Simulation summary

- Ba2Ti6O13 (space group C2/m): DFT (r2SCAN) atomic volume 12.7 A^3/atom
- Ca2Y2Al4O11 (space group Cm): DD-RSH-CAM with spin-orbit coupling calculated Eg^dir − Eg (DD-RSH-CAM) 0.00 eV
- ScVO3 (space group Ibca, No. 73), temperature: 300: r²SCAN+U r2SCAN+U BTE 4ph share of heat-carrying phonon scattering at room temperature 2.1 %, r2SCAN+U BTE phonon MFP at 50% thermal conductivity accumulation at room temperature 90.5 nm
- Hf4GaN2(10-12) slab (space group P63/mmc, No. 194): DFT (r2SCAN) surface energy σ 1.98 J m-2
- BaIr2B2 (space group I4/mmm): the Boltzmann equation for a metal (r²SCAN, scaled by Ziman's formula, with PBEsol's spin-orbit correction) phonon-limited resistivity at 77 K from the Ziman formula (r2SCAN, including any spin-orbit correction) 3.31 μΩ-cm
- CaCl2-type PtO2: DFT (r2SCAN) mass density 11.73 g/cm³, decomposition energy ΔEd (compound minus competing phases) -171 meV/atom, E_coh 4.41 eV/atom; vs experiment: PtO2 (P-3m1): density 10.2 g/cm³
- PrPd2Ga (space group Pnma, No. 62): DFT (r2SCAN) average interband ε2 from 800 to 2500 nm 35.4, average C_abs/V of a small sphere in water (λ = 700–1350 nm) 5.5 μm² per μm³, average C_abs/V of a small sphere in water (λ = 400–700 nm) 16.5 μm² per μm³
- kuksite (Pb3Zn3(TeO6)(PO4)2): r²SCANh magnetic moment 0.00 μB/atom
- RhSbAs (space group P21/c): DFT (r2SCAN) formation energy per atom -0.56 eV/atom
- RbErZnSe3 (space group Cmcm, No. 63): DFT (r2SCAN) formation energy per atom -1.64 eV/atom
- LaCrAsO6 (space group Cc): r²SCAN+U atomic volume 12.4 A^3/atom
- BaPtTeO6 (space group P312): hybrid DFT (HSE06) calculated band gap 3.96 eV
- Zn2TiO4 (space group P4322, No. 95): r²SCAN with the gap of HSE06, with independent particles imaginary part of the film's refractive index at 532 nm 0.00, thin-film refractive index (n) at λ = 532 nm 2.17
- Mg3ZnS4 (space group P-43m), temperature: 300, grain: 20, mass of: Mg, mass: 65.4: Boltzmann equation in r²SCAN, with Mg's mass set to 65.4 wave-like tunneling fraction of the lattice thermal conductivity at room temperature from the Boltzmann transport equation in r2SCAN with the mass of one element altered 1.41 %, four-phonon scattering fraction for heat-carrying modes at room temperature from the Boltzmann transport equation with r2SCAN and an altered atomic mass for one element 14.3 %, mean free path Λ50 at which the normalized cumulative κ_lat reaches 0.5 (r²SCAN BTE, one element's mass modified, T = 300 K) 229.2 nm, κL along a at room temperature (BTE, r2SCAN, one element's mass modified) 24.53 W/m-K, r2SCAN lattice thermal conductivity κ_lat in the b direction at room temperature from the Boltzmann transport equation with one element's mass altered 24.53 W/m-K, lattice thermal conductivity along the c axis at room temperature (BTE, r2SCAN, one element's mass modified) 24.53 W/m-K
- Gd2Cu2As3O (space group P4/nmm, No. 129): DFT (r2SCAN) (remark: the magnetic order is undecided) magnetic moment 0.00 μB/atom
- CaZn2P2(10-11) slab (space group P-3m1, No. 164): r²SCAN+rVV10 ionization potential 4.03 eV; vs experiment: CaZn2P2 (P-3m1): ionisation energy 5 eV (powder, photoelectron yield spectroscopy)